Calculated properties

Ga5As2Sb3 (space group R3m) by DFT (LDA) -> calculated E_gap 0.00 eV
Ni3Fe (space group R-3m) by WC -> calculated E_gap 0.00 eV
MoWS2Se2 (space group #187) by GFN1-xTB (tight binding) -> calculated E_gap 1.35 eV [experiment: MoWS2Se2 (alloy, P63/mmc): optical gap = 1.74 eV (nanostructure, UV-Vis absorbance)]
PbSiN2 (space group P3m1), +0.5% biaxial strain in the (0001) plane by DFT (LDA) -> calculated E_gap 0.80 eV
CrVO4 (space group Cmmm) by RPBE -> calculated E_gap 0.00 eV [experiment: CrVO4 (orthorhombic CrVO4-type (phase III), Cmcm): band gap = 2.62 eV (powder, 300 K, optical absorption)]
KNaPb7 (space group P3m1) by r2SCAN+SOC -> calculated E_gap 0.00 eV
WS2, nanosheet by DFT (PBE) -> calculated E_gap 1.95 eV
CoPd3Se2Te2 (space group #156), (0001) in-plane biaxial strain of +2.4%, no out-of-plane cell relaxation by r2SCAN+rVV10 -> calculated E_gap 0.00 eV
WZrTiS6, sheet by DFT (r2SCAN) -> calculated E_gap 0.00 eV
NbTaO5 (space group #6), (001) biaxial strain, ε = +2% by HSE06@PBE -> calculated E_gap 3.39 eV
NbTaK2O6 (space group #160) by DFT (PBE) -> calculated E_gap 2.28 eV [experiment: KTa0.5Nb0.5O3 (alloy): band gap = 3.6 eV]
ordered Ga0.75Al0.25N (space group #215) by vdW-DF -> calculated E_gap 2.13 eV [experiment: Ga0.75Al0.25N (alloy, amorphous): optical gap = 4.1 eV (film, from transmission cutoff near 300 nm, UV-visible transmission)]
Ni3Ru (space group #59), +3.38% shear deformation between [001] and [100] by DFT (PBEsol) -> calculated E_gap 0.00 eV
K2Ag2SeTe (space group P4mm), +2% biaxial strain in the (001) plane by DFT (PBE) -> calculated E_gap 0.67 eV
Cd4SeTe3 (space group R3m) by PBE0 -> calculated E_gap 1.66 eV
HfGe2 (space group #63) by LAK -> calculated E_gap 0.00 eV [experiment: band gap = 0 eV (a metal, no gap)]
rock-salt InN (space group #225) by DFT (LDA) -> calculated E_gap 0.17 eV [experiment: InN (phase not stated): band gap = 0.7 eV (298 K, low doping, approximate)]
ordered Sn0.25Si0.75 (space group #156) by DFT (r2SCAN) -> calculated E_gap 0.18 eV
InTe (space group C2/m) by PBE0@PBE (remark: doubtful: the step to a band edge, which was taken from another method's bands, may not hold here) -> calculated E_gap 0.99 eV [experiment: InTe (I4/mcm): band gap = 0.22 eV (polycrystal, optical absorption)]
beta-SnSe (space group Cmcm), -3% uniaxial strain along [100] by DFT (LDA) (remark: doubtful) -> calculated E_gap 0.00 eV [experiment: unstrained SnSe (phase not stated): band gap = 0.9 eV (indirect, bulk)]
NaK3Te2O6 (space group #147) by HSE06@PBE -> calculated E_gap 4.83 eV
ordered ZnSe0.5Te0.5 (space group #156), +3% shear deformation between [1-100] and [0001] by PBE+D3(BJ) -> calculated E_gap 0.60 eV [experiment: unstrained ZnSe0.5Te0.5 (alloy, F-43m): band gap = 2.3 eV]
cubic SrTiO3 (space group Pm-3m), +1% uniaxial strain along [110] by HSEsol -> calculated E_gap 3.22 eV [experiment: unstrained SrTiO3 (Pm-3m): band gap = 3.2 eV (powder, photoelectrochemical photocurrent spectrum)]
AlScO3 (space group #8), -2.4% strain applied along the [100] axis by DFT (PBEsol) -> calculated E_gap 3.30 eV
AlInScN3 (space group #156), -0.75% strain applied along the [11-20] axis by hybrid DFT (HSE06) -> calculated E_gap 2.45 eV
Al3CuNiRu3 (space group #38) by DFT (PBE) -> calculated E_gap 0.00 eV
WTaS2Se2 (space group #156), (0001) in-plane biaxial strain of +1.5%, no out-of-plane cell relaxation by PBE+D3(BJ) -> calculated E_gap 0.00 eV
CuK5S3 (space group #189) by rSCAN -> calculated E_gap 0.83 eV
ordered Ga0.5Al0.5N (space group #123) by optB86b-vdW -> calculated E_gap 0.89 eV
rock-salt ZnO (space group #225) by DFT (LDA) -> calculated E_gap 1.11 eV [experiment: ZnO (hexagonal, P63mc): band gap = 3.35 eV]
InCoMnNb (space group #216), keeping the NbMnCoAl lattice by DFT (PBE) -> calculated E_gap 0.00 eV
AlBN2 (space group #160), (0001) in-plane biaxial strain of +1%, no out-of-plane cell relaxation by PBE0@PBE -> calculated E_gap 5.12 eV